Simulation summary

According to r2SCAN, rhombohedral GaPtMgCaO6 [R3] has an E_form of -1.89 eV per atom.
In experiments on AgNCS (C2/c), the formation enthalpy is 88 kJ/mol (298 K). According to HSE06+D3(BJ), AgNCS [P21/m] has an E_form of 0.27 eV per atom.
At the rev-vdW-DF2 level, Y2SiGe3 [C2221] (remark: doubtful: it includes the strain energy of another functional's geometry) shows an E_form of -0.56 eV per atom.
At the PBEsol level, rhombohedral PbGeSi6 [R3m] shows an E_form of 0.17 eV per atom.
At the r2SCAN level, orthorhombic ordered Cd0.5Mg0.5S0.25Se0.75 [Amm2] shows an E_form of -1.14 eV per atom.
According to r2SCAN, B5N3P2 [Imm2] has an E_form of -0.58 eV per atom.
According to PBEsol, BaSrNF [R3m] has an E_form of -1.88 eV per atom.
According to MACE-MPA-0 (machine-learned potential), Hg4O2TeS [Cm] has an E_form of -0.22 eV per atom.
According to LDA, trigonal WTa3Hf2C6 [P-3m1] (remark: doubtful: it includes the strain energy of another functional's geometry) has an E_form of -0.67 eV per atom.
According to HSE06, Ge3SSeTe4 [P3m1] (remark: doubtful: it includes the strain energy of another functional's geometry) has an E_form of 0.14 eV per atom.
At the MACE-MPA-0 (machine-learned potential) level, Ba4Zn2Sb3P [Cm] shows an E_form of -0.86 eV per atom.
According to PET-MAD-S 1.6+D3(BJ) (machine-learned potential), RbAgF2 [R-3m] has an E_form of -1.98 eV per atom.